When SrAu2SnSe4 (I222, no. 23) is calculated with DFT (r2SCAN), the electron density-of-states effective mass is 0.81 m0, the DOS effective mass md* for holes is 0.87 m0, the smallest splitting between the lowest and next conduction bands near the conduction band minimum is 1.21 eV, the effective electron mass mn* in the direction of lowest mass is 0.39 m0, the maximum directional electron effective mass is 0.89 m0 and the energy of the lowest opposite-spin conduction state above the conduction band minimum is 0.00 eV.
We ran DFT (r2SCAN) on LiPt2Be (Fm-3m, no. 225) and found that its atomic volume is 11.6 Å^3/atom.
We ran DFT (r2SCAN) on SrSi4O9 (Ama2, no. 40) and found that its E_form is -3.07 eV atom⁻¹.
When CeNbC2 (Pnma, no. 62) is calculated with DFT (r2SCAN), the ρ is 7.41 g/cc, the E_coh per atom is 6.90 eV atom⁻¹ and the density of states at the Fermi energy is 0.633 per eV per atom.
When Th3TeO8 (Cm, no. 8) is calculated with hybrid DFT (HSE06), the calculated band gap is 4.40 eV.
We ran DFT (r2SCAN) on beta-Cd3TeO6 and found that its modulus of rigidity (G) is 42 GPa and its elastic modulus (E) is 114 GPa.
We ran DFT (r2SCAN) on Rb2LiYH6 (Fm-3m) and found that its E_form is -0.36 eV atom⁻¹.
When WS2 (P31m, no. 157) is calculated with DFT (r2SCAN), the optical dielectric constant calculated with r2SCAN is 17.66. Experimentally, WS2 (3R, R3m) has an electronic permittivity of 19 (in the basal plane, 298 K, derived from reflectance at 0.83 um).
When the (001) surface of KBa7V4O16TeI (Cm) is calculated with DFT (r2SCAN), the surface energy per unit area is 0.10 J m⁻².
We ran DFT (r2SCAN) on Ni2RhPt (P4/mmm, no. 123) and found that its calculated band gap is 0.00 eV.
We ran r2SCANh on Cu2CdSiTe2S2 (C2, no. 5) and found that its atomic volume is 23.2 Å^3/atom.
We ran DFT (r2SCAN) on Hf5Si3 (P6_3/mcm, no. 193) and found that its particle elongation (Gibbs–Wulff construction) is 1, its flatness of the equilibrium crystal habit is 1.14, its relative area of the most exposed facet family in the Wulff construction is 33 %, its average surface energy γ_avg of the Wulff particle is 2.12 J m⁻², its formation energy of a 5 nm nanoparticle is -0.484 eV atom⁻¹ and its Wadell sphericity of the Wulff polyhedron is 0.96.
When the (010) surface plane of Ca2ZrO4 (Pmc2_1, no. 26) is calculated with DFT (r2SCAN), the ionization energy is 6.01 eV.
We ran a learned potential, on slabs that it relaxed and DFT didn't on MgTiGaB3 (P-3m1, no. 164) and found that its mean surface energy γ of the equilibrium morphology (slabs relaxed by ML force field, not by DFT) is 1.68 J m⁻², its fractional contribution of the dominant facet family to the Wulff surface area, using MLFF-relaxed rather than DFT-relaxed slabs is 49 %, its Wulff shape flatness (MLIP-relaxed slabs, no DFT relaxation) is 2.23, its elongation of the Wulff construction from slabs optimized with a machine learning interatomic potential but not with DFT is 1 and its sphericity of the equilibrium crystal shape from slabs relaxed with a machine-learning potential rather than DFT is 0.83.
When Ca2LuTaO6 (Pc, no. 7) is calculated with hybrid DFT (HSE06), the calculated Eg (direct) is 6.15 eV.
When Cu2BeSiTe4 (I-4, no. 82) is calculated with HSEsol, the magnetic moment per atom is 0.00 Bohr magnetons per atom.
When Al6C3N2 (R-3m, no. 166) is calculated with hybrid DFT (HSE06), the atomic volume is 11.2 Å^3/atom. As measured, it has a volume of 11.08 Å³/atom (diffraction).
We ran r2SCAN+U ΔSCF on Ca2Gd4Al7Si3O23N (C2, no. 5) (site: Gd1) and found that its Stokes shift energy of trivalent cerium is 0.39 eV.
When Al4TaN5 (P3m1) is calculated with hybrid DFT (HSE06), the calculated Eg (direct) is 0.82 eV and the calculated band gap in the presence of spin-orbit coupling is 0.81 eV.
We ran hybrid DFT (HSE06) on double perovskite Sr2AlTaO6 (Fm-3m) and found that its E_form is -3.17 eV atom⁻¹.
When RhSnF7 (Pnna, no. 52) is calculated with DFT (r2SCAN), the modulus of rigidity (G) is 24 GPa and the elastic modulus (E) is 62 GPa.
When Gd2IrO6 (P321, no. 150) is calculated with DFT (r2SCAN), the magnetic moment per atom is 0.00 Bohr magnetons per atom.
When Zn15SnTe16 (I-43m) is calculated with hybrid DFT (HSE06), the calculated band gap in the presence of spin-orbit coupling is 1.24 eV.
When BeAl2SiN4 (Pna21) is calculated with hybrid DFT (HSE06), the calculated band gap is 6.17 eV.
We ran r2SCAN+rVV10 on W8SnBi (P4/mmm) and found that its ρ is 16.31 g/cc, its energy above the lowest-energy combination of other phases is 111 meV per atom, its E_coh per atom is 7.21 eV atom⁻¹ and its density of states at the Fermi energy is 0.51 per eV per atom.
When the (100) surface plane of TmIr4B4 (P4_2/n, no. 86) is calculated with RPBE, the C adsorption energy (RPBE) is 2.47 eV.
We ran r2SCAN+rVV10 on MgZnSe2 (Pna2_1, no. 33) and found that its hydrogenic donor binding energy is 42.84 meV, its orbit radius of a donor electron in the hydrogenic model is 21.4 Å and its effective static dielectric constant seen by a point charge is 7.9.
When BaNi3O7 (R-3) is calculated with r2SCAN+U, the ρ is 4.95 g/cc and the energy above the lowest-energy combination of other phases is 112 meV per atom.
We ran r2SCAN+rVV10 on LiNi5Zn2GeAs (R3m, no. 160) and found that its E_form is -0.27 eV atom⁻¹.
We ran DFT (r2SCAN) on Mg2RuRh (I4/mmm, no. 139) and found that its ρ is 6.94 g/cc, its energy above the lowest-energy combination of other phases is 251 meV per atom, its E_coh per atom is 3.86 eV atom⁻¹ and its density of states at the Fermi energy is 0.79 per eV per atom.
When orthorhombic CaVO3 (Pnma) (no spin) is calculated with DFT (r2SCAN), the E_form is -3.01 eV atom⁻¹.
When Ag2HgSiO4 (Fmm2) is calculated with hybrid DFT (HSE06), the calculated Eg (direct) is 1.43 eV, the calculated band gap in the presence of spin-orbit coupling is 0.99 eV, the ρ is 7.22 g/cc and the energy above the lowest-energy combination of other phases is 64 meV per atom.